Simulation summary

compound; space group; case; functional; remark; result; measured
Bi3SbSeTe5; No. 160; (0001) plane strained biaxially by +3%; PET-OMat-S+D3(BJ) (machine-learned potential); -; "strain energy 8.663 meV/atom; ⟨σ_∥⟩ (tension positive) 1.406 GPa"; -
MgPb2SeTe2; Immm; -; HSE; -; electron band mass 0.24 m₀; -
RbAmO2F2; No. 166; (11-20) plane strained biaxially by +2.25%; r²SCAN; doubtful: the cells may be in different spin or electronic states, so their differences needn't come from the stated change; "largest single-site spin moment (m_max) 3.487 μ_B; strain energy -5.756 meV/atom; ⟨σ_∥⟩ (tension positive) 0.732 GPa"; -
ZrMo3V2N6; No. 156; -; PBEsol+DMFT; -; calculated band gap 0.0 eV; -
SrPdCuZn; No. 160; -; r²SCAN; -; mean atomic volume 21 Å³/atom; -
W3Ge4; I4/mmm; -; GGA-PBEsol; -; lowest q = 0 optical phonon frequency ν_opt (minus sign if imaginary) 108.6 cm⁻¹; -
Ba2SbVN4; No. 99; -; r²SCAN; doubtful; heat of formation -0.6 eV/atom; -
Sr2ZrO2Se2; No. 139; -; HSE; -; "C33 89.52 GPa; C44 32.40 GPa; Poisson's ratio ν_H in the Hill approximation 0.225; polycrystalline P-wave velocity 5.161 km/s; v_t (polycrystal) 3.073 km/s; elastic Debye temperature θ_D 370.0 K"; -
CdZn3SnO6; No. 160; -; r²SCAN; doubtful: the gap is so narrow that the bands may be inverted; hole eff. mass (directional harmonic avg.) 0.355 m₀; -
SnZnSSe; No. 160; -; GGA-PBEsol; -; "calculated density 4.530 g/cm^3; mean nearest-neighbor separation 2.479 Å; a-axis lattice constant 3.948 Å; unit-cell parameter c 24.05 Å; average distance from the Sn site to its 4 nearest neighbors 2.863 Å"; -
palladium(II) selenide (PdSe); No. 166; -; optB88-vdW; -; mean atomic volume 20 Å³/atom; PdSe (P42/mbc): volume = 19.50 Å³/atom (153 K, diffraction)
BaSr2CaS4; No. 65; -; PET-OMat-S (machine-learned potential); -; mean atomic volume 28 Å³/atom; -